Simulation summary

Formula, Space group, System, Functional, Atomic volume [Å³/atom], measured
GeSe0.875Te0.125, Pnma, random alloy, r²SCAN+rVV10, 24.3, -
fergusonite LuTaO4, C2/c, -, DFT-r2SCAN, 11.8, LuTaO4 (P2/c): volume 11.92 Å³/atom (diffraction)
Sr2RhGe, R3m, -, r²SCAN+rVV10, 32.5, -
BaSrZn3, Cmcm, -, r²SCAN+rVV10, 29.2, -